| compound | space group | lab value | functional | result |
|---|---|---|---|---|
| Li₂HfZrPt₂Ga₂ | P4̄m2, No. 115 | - | r2SCAN meta-GGA | in-plane electron effective mass m*ab 1.7 m0; electron effective mass along c 1.6 m0 |
| bismuthinite (Bi₂S₃) | Pnma, No. 62 | electron mass 0.76 m_e (polycrystal, 3.4e+19 carriers per cm³, 295 K) | r2SCAN+rVV10 | electron effective mass me* along the a direction 0.33 m0; me*[010] 0.46 m0; electron effective mass along c 1.4 m0 |
| Tl₅Hg₂I₄Br₅ | I4/mcm, No. 140 | - | r2SCAN+rVV10 | in-plane electron effective mass m*ab 1.1 m0; electron effective mass along c 1.7 m0 |
| CaHf(PO₄)₂ | Pnma, No. 62 | - | r2SCAN meta-GGA | me*[010] 3.2 m0; electron effective mass me* along the a direction 18 m0; electron effective mass along c 25 m0 |
| K₂SrPbF₈ | P2/m, No. 10 | - | r2SCAN meta-GGA | electron effective mass me* along the a direction 1.0 m0; conduction-band effective mass normal to the (001) plane 2.0 m0; me*[010] 2.2 m0 |
| Li₂Bi(CO₃)(PO₄) | P2₁, No. 4 | - | r2SCAN meta-GGA | me*[010] 3.7 m0; electron effective mass in a direction tilted 4 degrees from the a axis 8.0 m0; electron effective mass at 4° from c* 20 m0 |
| Tl₂SrMgF₆ | C2/m, No. 12 | - | r2SCAN meta-GGA | electron effective mass perpendicular to the bc plane 0.29 m0; me*[010] 0.73 m0; electron effective mass along c 0.75 m0 |
| La₃TiSe₆ | Cmc2₁, No. 36 | - | r2SCAN+rVV10 | electron effective mass along c 1.9 m0; me*[010] 6.4 m0; electron effective mass me* along the a direction 7.9 m0 |
| CsAu(SO₄)₂ | P2₁/c, No. 14 | - | r2SCAN meta-GGA | me*[010] 28 m0; electron effective mass me* at 6° from c 30 m0 |
| AgCuF₆ | P312, No. 149 | - | r2SCAN meta-GGA | in-plane electron effective mass m*ab 2.8 m0; electron effective mass along c 1.9 m0 |
| CrV₆Sb₃O₂₄ | R3, No. 146 | - | r2SCAN+U | in-plane electron effective mass m*ab 1.7 m0; electron effective mass along c 5.4 m0 |
| CuMn₂V₃(PO₄)₆ | P1, No. 1 | - | r2SCAN+U | electron eff. mass (5° off the (100) normal) 17 m0 |
| MgNiCo₃O₈ | R3̄m, No. 166 | - | r2SCAN+U | in-plane electron effective mass m*ab 1.4 m0; electron effective mass along c 1.6 m0 |
| HgNiPaSe₃ | P1̄, No. 2 | - | r2SCAN+rVV10 | effective electron mass along a direction 13° from [010] 1.6 m0; electron eff. mass (13° off the (100) normal) 3.2 m0 |
| RbMgInO3 | Cmcm | - | r2SCAN meta-GGA | electron effective mass me* along the a direction 0.32 m0; me*[010] 0.33 m0; electron effective mass along c 0.33 m0 |
| CaTiVO₅ | C2/c, No. 15 | - | r2SCAN+U | electron effective mass in a direction tilted 2 degrees from the a axis 1.2 m0; me*[010] 1.3 m0; electron effective mass at 2° from c* 1.4 m0 |
| GdFeO₃ | Pnma, No. 62 | - | r2SCAN+U | electron effective mass me* along the a direction 2.8 m0; electron effective mass along c 9.4 m0; me*[010] 9.5 m0 |
| SrCoOsO₆ | P312, No. 149 | - | r2SCAN+U | in-plane electron effective mass m*ab 6.3 m0; electron effective mass along c 12 m0 |
| C14H20CuN4O12Zn | P-1 | - | r2SCAN+rVV10 | electron effective mass me* along the a direction 3.0 m0; effective electron mass along a direction 23° from [010] 16 m0; electron effective mass at 14° from c* 38 m0 |
| SrO | P63/mmc | SrO (Fm-3m): electron mass 0.77 m_e (polaron, Hall mobility) | r2SCAN meta-GGA | in-plane electron effective mass m*ab 0.87 m0; electron effective mass along c 0.59 m0 |
| C15H9Br3N2O2 | P1 | - | r2SCAN+rVV10 | effective electron mass along a direction 3° from [010] 16 m0; effective mass of electrons at an angle of 5° to [101̄] 33 m0; effective mass of electrons at an angle of 11° to [11̄1] 42 m0 |
| EuCuTeO₆ | P3̄1c, No. 163 | - | r2SCAN meta-GGA | in-plane electron effective mass m*ab 17 m0; electron effective mass along c 14 m0 |
| Cs₂Sc₂HfSe₆ | C2/m, No. 12 | - | r2SCAN+rVV10 | me*[010] 0.45 m0; electron effective mass in a direction tilted 7 degrees from the a axis 0.69 m0; electron effective mass at 7° from c* 1.6 m0 |
| BaCaMnS₃ | Pnma, No. 62 | - | r2SCAN meta-GGA | me*[010] 0.43 m0; electron effective mass me* along the a direction 0.97 m0; electron effective mass along c 1.2 m0 |